With B3LYP, we obtain for K2Sn2O5 [C2/m] a computed bandgap of 3.18 eV.

Calculations on C4H11NO2Te [Pmn2_1, no. 31] with rVV10 yield an electron band mass of 0.86 m_0.

With hybrid DFT (HSE06), we obtain for Co4Fe8SiGe3 [P-43m, no. 215] a total magnetic moment per atom of 1.82 μ_B/atom.

Calculations on W2Pd2AgAu [Imma] with DFT-PBEsol yield an average DOS within approximately ±0.4 eV of the Fermi level of 0.457 states/eV per atom.

Calculations on V5CrMn6 [Immm] with DFT (r2SCAN) yield a unit cell dimension a of 4.027 angstrom, a lattice parameter b of 5.687 angstrom, a c lattice constant of 12.06 angstrom, a density of 7.651 g/cm^3 and a mean nearest-neighbour distance of 2.449 angstrom.

Calculations on In3GaAs4 (indium gallium arsenide) [I4/mmm, no. 139] (-1.6% isotropic strain within the (001) plane) with BEEF-vdW yield a computed bandgap of 0.00 eV. In the lab, unstrained In0.75Ga0.25As (alloy, F-43m) shows a band gap of 0.57 eV (12 K, band-to-band photoluminescence peak).

With r2SCAN+SOC, we obtain for Ru2BaSiP [I4mm, no. 107] (-3% [001] uniaxial strain, lateral dimensions fixed) an average DOS within approximately ±0.2 eV of the Fermi level of 0.388 states/eV per atom, a strain energy E_s of 4.325 meV/atom and an axial stress under uniaxial loading (tensile positive) of -2.434 GPa.

Calculations on Y2GaInN4 [Cmmm] with PET-OMAD-S (machine-learned potential) yield a B_0 of 138 GPa.

With DFT-PBEsol, we obtain for the Li-Zn compound Li9Zn2 [C2/m, no. 12] an average DOS within approximately ±0.4 eV of the Fermi level of 0.401 states/eV per atom.

Calculations on CrZrTaC3 (chromium zirconium tantalum carbide) [Imm2, no. 44] with PBEsol+DMFT yield a largest screened d-shell local moment in the paramagnetic phase of 2.031 μ_B and a largest instantaneous d-shell magnetic moment of 2.619 μ_B.

With LAK, we obtain for BaMn2O8 (barium manganese oxide) [P-3m1, no. 164] (remark: doubtful: it includes the strain energy of another functional's geometry) a ΔH_f of -1.59 eV/atom.

With r2SCAN+rVV10, we obtain for SbBTe [R-3m, no. 166] a V/N of 21.2 Å³ per atom.